Simulation summary

HfS (I41md), (1 1 0)-oriented surface, 17.9 Å film
functional: LDA
E_vac − EF: 2.96 eV

Y2NiP (Amm2), (1 1 0)-oriented surface, 8.3 Å film
functional: r2SCAN
E_vac − EF: 3.06 eV

SrZnGa2 (Cmcm)
functional: MACE-MPA-0 (machine-learned potential)
mean atomic volume: 21.7 Å3/atom

MgBeSn2As4 (I-4)
functional: vdW-DF2
remark: doubtful: it includes the strain energy of another functional's geometry
E_f: -0.21 eV per atom

Mn6CoPt (P4/mmm)
functional: PBEsol+DMFT
maximum long-time d-shell magnetic moment in the paramagnetic phase: 1.961 μ_B
maximum equal-time d-shell moment: 2.727 μ_B

CaHfCu4Al2 (P-6m2), neutral calcium-on-hafnium antisite, 32-atom cell, from the pure elements
functional: HSE06
remark: doubtful: it includes the strain energy of another functional's geometry
E_form: 1.17 eV

MgZn4S3Te2 (R3m)
functional: LDA
remark: doubtful: the gap is so narrow that the bands may be inverted
hole effective mass (harmonic mean over directions): 0.318 m_e

HfTi2SiO8 (Cmmm)
functional: HSE06
photon energy at which the absorption coefficient reaches 10 μm⁻¹: 4.443 eV
reflectance at 589 nm: 14.87 %
real part of the complex refractive index at 589 nm: 2.255
optical extinction coefficient at a wavelength of 589 nm: 0.000
real part of the complex refractive index at 193 nm: 1.915
optical extinction coefficient at a wavelength of 193 nm: 0.861

ZrRuFeSn (F-43m), (1 1 0)-oriented surface, 8.9 Å film
functional: PBEsol
E_vac − EF: 4.22 eV

Sc3ZnC (Cmcm)
functional: PET-MAD-S 1.6 (machine-learned potential)
mean atomic volume: 17.9 Å3/atom

LaPdNiSb2 (P4/nmm)
functional: LDA
calculated E_gap: 0.00 eV

In3Al2P3Sb2 (R3m), (11-20) surface, 4.2 Å film
functional: r2SCAN
CBM depth below vacuum: 3.65 eV

FeIr2Rh (I4/mmm)
functional: r2SCAN
magnetic moment: 0.88 μ_B/atom

Sc2HfIn3 (P4/mmm), (110) surface, 8.9 Å film
functional: r2SCAN
mean nearest-neighbour distance: 3.079 Å
distance between the top and bottom atomic planes of the slab: 6.927 Å
shortest interatomic contact: 3.003 Å

Ca2MnGaO5 (Cm), substitutional nitrogen impurity at the oxygen site (next to 1 Ga), 1 in 20
functional: HSE06
D(E) averaged from about 0.4 eV below to about 0.4 eV above EF: 0.020 states/eV per atom
spin polarization near EF: 100 %
total spin moment per cell: 15 μ_B
max. atomic spin moment ms: 3.479 μ_B

Hf2Zr5C7 (R-3m), neutral carbon vacancy defect (site 3 of 4), 42-atom cell
functional: r2SCAN
D(E) averaged from about 0.4 eV below to about 0.4 eV above EF: 0.141 states/eV per atom

Ni2SnSb (Pbcm)
functional: mBEEF
D(E) averaged from about 0.4 eV below to about 0.4 eV above EF: 0.474 states/eV per atom

BaCoAuP (P4/nmm)
functional: SevenNet-l3i5 (machine-learned potential)
E_f: -0.65 eV per atom

Zr3N2 (Immm)
functional: HSE12s
calculated E_gap: 0.00 eV

K2RuF2Cl4 (C2/m), substitutional calcium impurity at the potassium site, 1 in 8
functional: HSE06
remark: doubtful
calculated maximum bandgap in the neighbourhood of the Fermi energy: 0.505 eV

Sr3Pd4Sn7 (P-1), Ag substituting for Pd (5-fold site), 1 in 8
functional: r2SCAN
a-axis length: 4.611 Å
lattice parameter b: 8.977 Å
length of lattice vector c: 9.190 Å
average bond length at the dopant site (5 nearest neighbors): 2.844 Å
volume change per atom: 0.969 %

ScAsTe (P4/nmm), (1 0 0)-oriented surface, 3.9 Å film
functional: HSE06
CBM depth below vacuum: 4.77 eV

W4Mo3C7 (P-6m2)
functional: r2SCAN
a-axis length: 2.912 Å
length of lattice vector c: 19.80 Å

Ca2PbO4 (Fmmm)
functional: r2SCAN
mean atomic volume: 15.2 Å3/atom
experimental value: Ca2PbO4 (Pbam): volume = 13.73 Å³/atom (diffraction)